Calculated properties

Crystal  Space group  Case  Theory  Remark  Result  measured
Hf4AlN3  P6_3/mmc  -  PET-OMAD-S (machine-learned potential)  -  elastic constant C44 132.2 GPa; Poisson's ratio (Hill average) 0.246; longitudinal speed of sound in a polycrystal 5.282 km/s; transverse speed of sound in a polycrystal 3.065 km/s; elastic Debye temperature 426.2 K  -
CoNiSi4  P4/mmm  -  GGA-PBEsol  -  volume 12.6 Å³ per atom  -
iron arsenide (FeAs)  Pnma  on the lattice of FeP  vdW-DF-cx  -  largest spin moment on one atom 0.548 μB  unstrained FeAs (MnP type, Pnma): ordered moment = 0.51 μB (for Fe, double helix)
LiCuPbN2  P-4m2  at 8 GPa  revPBE  doubtful  density of states within about 0.2 eV of the Fermi level 0.120 states/eV per atom  -
MgZn2S3  Cc  -  LDA  -  formation energy -1.09 eV per atom  -
SrHgPI  Pmm2  -  GGA-PBE  -  computed smallest direct gap 0.977 eV  -
Ga3AlN4  P3m1  +2% biaxial strain in the (0001) plane  GFN1-xTB (tight binding)  -  lowest optical phonon at the zone centre (negative if imaginary) 71.75 cm⁻¹  -
CdHgTe2  P3m1  P3m1 order with 25% unlike pairs  SCAN  doubtful: it includes the strain energy of another functional's geometry  energy relative to the P3m1 order with 38% unlike pairs -1.003 meV/atom  -
B19 MoPt  -  -  TPSS  doubtful: it includes the strain energy of another functional's geometry  formation energy -0.33 eV per atom  -
YPbPI2  P-6m2  -  optB88-vdW  -  hole mass (harmonic mean over directions) 0.710 m_e  -
InGa2P3  Cmc2_1  +1% uniaxial strain along [100]  PET-OMAD-S (machine-learned potential)  -  energy relative to the unstrained cell 0.680 meV/atom; uniaxial stress, positive in tension 1.009 GPa  -
Pb2SSe  P-4m2  -  GGA-PBEsol  -  computed smallest direct gap 0.894 eV  PbS0.5Se0.5 (alloy, Fm-3m): band gap = 0.33 eV (300 K)
Fe4CoNi3  I4/mmm  -  PW91  -  density of states within about 0.2 eV of the Fermi level 0.875 states/eV per atom; spin polarisation near the Fermi level -27.05 %; largest spin moment on one atom 2.509 μB  -
gamma-CuI  F-43m  -  GW (G₀W₀@PBE)  -  computed smallest direct gap 1.747 eV  band gap = 3.1 eV (γ, direct)
Sr3FeN3  P6_3/m  on the lattice of Ba3FeN3  LDA  doubtful  density of states within about 0.4 eV of the Fermi level 0.320 states/eV per atom  -
černýite (copper cadmium tin sulfide)  -  +2.4% biaxial strain in the (001) plane  r²SCAN  -  volume 21.5 Å³ per atom  -
Ge2BiSb3Te8  C222  -  GGA-PBE  -  formation energy -0.02 eV per atom  -
Fe2Pt2Pd3  I4/mmm  -  r²SCAN  -  magnetic moment 1.11 μB per atom  -
β-InSe  P63/mmc  -  LDA  without LO-TO splitting  highest zone-center phonon 229 cm⁻¹  highest zone-centre phonon = 227 cm⁻¹ (micro-Raman at room temperature)
zincblende zinc selenide  F-43m  +1.2% biaxial strain in the (001) plane  rev-vdW-DF2  -  electron effective mass 0.09 electron masses  unstrained ZnSe (F-43m): electron mass = 0.17 m_e
Zr2Ni  I4/mcm  at 2 GPa  GGA-PBEsol  without LO-TO splitting  highest zone-center phonon 234 cm⁻¹  -
B2NP  Cm  +2.4% uniaxial strain along [001]  PBE+D3(BJ)  -  energy relative to the unstrained cell 6.853 meV/atom; uniaxial stress, positive in tension 9.858 GPa  -
HgCd5Te6  Cm  -  HSE06@PBE  -  computed band gap 1.08 eV  -
Cu2InAlO4  C2/m  +1% uniaxial strain along [100]  GGA-PBEsol  doubtful  hole mass (harmonic mean over directions) 3.014 m_e; uniaxial stress, positive in tension 2.900 GPa  -
Ga  I-43d  -  revPBE+D3(BJ)  -  density of states within about 0.2 eV of the Fermi level 0.398 states/eV per atom  -
CsRbSnBr2Cl4  I-4m2  -  HSE06@PBE  -  computed smallest direct gap 3.181 eV  -
Sr2HfNbO6  P4/mmm  -  GGA-PBE  -  formation energy -3.07 eV per atom  -
WNiGe  P4/nmm  -  GGA-PBE  -  computed band gap 0.00 eV  -
MgZnNF  P-6m2  -3% biaxial strain in the (0001) plane, other dimensions held  GGA-PBEsol  without LO-TO splitting  highest zone-center phonon 508 cm⁻¹  -
Cd3In  Immm  +1.6% uniaxial strain along [100]  GGA-PBEsol  -  density of states within about 0.2 eV of the Fermi level 0.334 states/eV per atom; uniaxial stress, positive in tension 1.389 GPa  -
HfCo2PdSi4  Pm  -2.25% biaxial strain in the (010) plane  SevenNet-0 (machine-learned potential)  -  energy relative to the unstrained cell 5.076 meV/atom; mean in-plane stress, positive in tension -2.407 GPa  -
Al3AsSb2  P3m1  -  GGA-PBEsol  without LO-TO splitting  highest zone-center phonon 353 cm⁻¹  -